Simulation summary

Task: estimate the GGA-PBE result for monoclinic GeSi<sub>2</sub>O<sub>6</sub> in C2, No. 5 (uniaxial [001] strain of -2.4%, laterally clamped) (remark: doubtful).
Answer: reciprocal of the direction-averaged inverse hole effective mass 3.304 mₑ

Task: estimate the GFN1-xTB (tight binding) result for cubic SnSi<sub>3</sub>Ge<sub>4</sub> in P-43m, No. 215 (biaxial ε<sub>∥</sub> = +2%, (001) plane).
Answer: frequency of the lowest Γ-point optical mode (negative values denote imaginary frequencies) 55.15 cm^-1

Q: What does GGA-PBE give for tetragonal AlScN<sub>2</sub> in I4<sub>1</sub>/amd, No. 141?
A: The ΔE<sub>f</sub> is -1.45 eV/atom.

Task: estimate the PBE+D3(BJ) result for monoclinic HgCdCl<sub>2</sub>Br<sub>2</sub> in P2<sub>1</sub>/m, No. 11.
Answer: calculated smallest valence-to-conduction band gap at the same k-point 2.175 eV

Task: estimate the MACE-MPA-0+D3(BJ) (machine-learned potential) result for orthorhombic SnGe<sub>2</sub>SiO<sub>8</sub> in Cmm2, No. 35 (biaxial ε<sub>∥</sub> = -1%, (001) plane).
Answer: atomic volume 9.7 Å³ per atom

Task: estimate the GGA-PBE result for GaPSe4 in I-4 (-3.6% biaxial strain in the (001) plane).
Answer: reciprocal of the direction-averaged inverse hole effective mass 0.647 mₑ, strain energy 4.087 meV/atom and average in-plane stress (tensile positive) -0.626 GPa

Experimentally, TeO2 (P41212) has a volume of 14.66 Å³/atom (diffraction).
Q: What does GGA-PBEsol give for α-TeO2 in P41212?
A: The atomic volume is 14.4 Å³ per atom.

Task: estimate the PET-OMat-S (machine-learned potential) result for orthorhombic Al<sub>5</sub>Ru<sub>3</sub>Co<sub>2</sub> in Cmmm, No. 65.
Answer: ΔE<sub>f</sub> -0.62 eV/atom

Task: estimate the rev-vdW-DF2 result for trigonal WTaS<sub>2</sub>Se<sub>2</sub> in P3m1, No. 156.
Answer: average DOS within approximately ±0.2 eV of the Fermi level 0.434 states/eV per atom

Task: estimate the HSE06@PBE result for hexagonal AuYO<sub>2</sub> in P6<sub>3</sub>/mmc, No. 194 (biaxial ε<sub>∥</sub> = -1.5%, (0001) plane).
Answer: calculated E<sub>g</sub> 3.50 eV

Q: What does GGA-PBE give for TlAlPAs in Pmm2 (at 1 GPa)?
A: The a-axis lattice constant is 4.120 Å, the lattice parameter b is 4.160 Å, the lattice constant c is 5.894 Å, the density ρ is 5.544 g cm⁻³, the mean distance to the closest neighbouring atom is 2.480 Å and the mean distance d<sub>avg</sub> of the 4 nearest atoms from the Tl site is 2.644 Å.

Q: What does PET-OMat-S (machine-learned potential) give for rhombohedral FeAgC<sub>2</sub>O<sub>6</sub> in R-3, No. 148 (-3% strain applied along the [0001] axis) (remark: not the ground state)?
A: The atomic volume is 11.1 Å³ per atom.

Q: What does GGA-PBEsol give for Li3SbTe4 in Pm-3m?
A: The atomic volume is 25.5 Å³ per atom.

Q: What does r²SCAN give for rhombohedral Ir<sub>2</sub>La<sub>3</sub> in R-3, No. 148?
A: The average DOS within approximately ±0.4 eV of the Fermi level is 0.778 states/eV per atom.

Experiment gives TaKO3 (Pm-3m) a band gap of 3.5 eV (powder, diffuse reflectance).
Q: What does GW (G0W0 from PBE) give for cubic perovskite TaKO<sub>3</sub>?
A: The calculated E<sub>g</sub> is 3.17 eV.

Task: estimate the GGA-PBE result for YGaAl2O6 in R32 (R32 order with 0% unlike pairs).
Answer: total energy with respect to the R32 configuration with 100% unlike-atom pairs -60.11 meV/atom

Q: What does GGA-PBE give for monoclinic LaAsTe<sub>3</sub> in P2<sub>1</sub>/m, No. 11 (-1.5% strain applied along the [100] axis)?
A: The a-axis lattice constant is 5.945 Å, the lattice parameter b is 7.312 Å, the lattice constant c is 7.313 Å, the density ρ is 6.403 g cm⁻³, the mean distance to the closest neighbouring atom is 2.765 Å and the minimum distance from As to its nearest neighbors is 2.646 Å.

Task: estimate the rigid-ion Morse (force field) result for layered α-AlLiO<sub>2</sub>.
Answer: frequency of the lowest Γ-point optical mode (negative values denote imaginary frequencies) 298.1 cm^-1

Q: What does MACE-MPA-0 (machine-learned potential) give for orthorhombic MoTi<sub>3</sub>CN<sub>3</sub> in Amm2, No. 38 ((001)-plane biaxial strain: -3%, cell clamped out of plane)?
A: The strain energy is 43.48 meV/atom and the average in-plane stress (tensile positive) is -26.72 GPa.

Q: What does GGA-PBE give for anti-CdI2-type Ti<sub>2</sub>O in P-3m1, No. 164 (biaxial ε<sub>∥</sub> = +1%, (0001) plane)?
A: The average DOS within approximately ±0.2 eV of the Fermi level is 0.365 states/eV per atom.

Task: estimate the PW91 result for tetragonal Sn<sub>2</sub>HfBa<sub>3</sub>O<sub>9</sub> in P4/mmm, No. 123.
Answer: average electron effective mass 0.24 mₑ

Task: estimate the HSE06@PBE result for monoclinic MgCaOS in Pm, No. 6 (Pm ordered phase, 67% dissimilar pairs) (remark: doubtful: the cells may differ in a second way, such as a distortion that only some of them made, so their differences needn't come from the stated change).
Answer: calculated E<sub>g</sub> 3.68 eV

Q: What does GGA-PBEsol give for orthorhombic Si<sub>2</sub>GeSn in Pmm2, No. 25?
A: The ΔE<sub>f</sub> is 0.10 eV/atom.

As measured, Fe (phase not stated) has a longitudinal speed of sound of 5950 m/s (polycrystal, 293 K, isotropic, unbounded solid) and a transverse speed of sound of 3240 m/s (Armco iron (commercially pure)). As measured, Fe (α, Im-3m) has a Poisson's ratio of 0.28 (293 K) and a Debye temperature of 467 K (bulk).
Q: What does GGA-PBE give for cubic Fe in Fm-3m, No. 225 (remark: doubtful)?
A: The elastic stiffness c44 is 241.7 GPa, the VRH Poisson's ratio is 0.247, the longitudinal sound velocity v<sub>l</sub> (polycrystalline) is 7.582 km/s, the shear sound speed (polycrystalline) is 4.397 km/s and the θ<sub>D</sub> from the mean sound velocity is 666.8 K.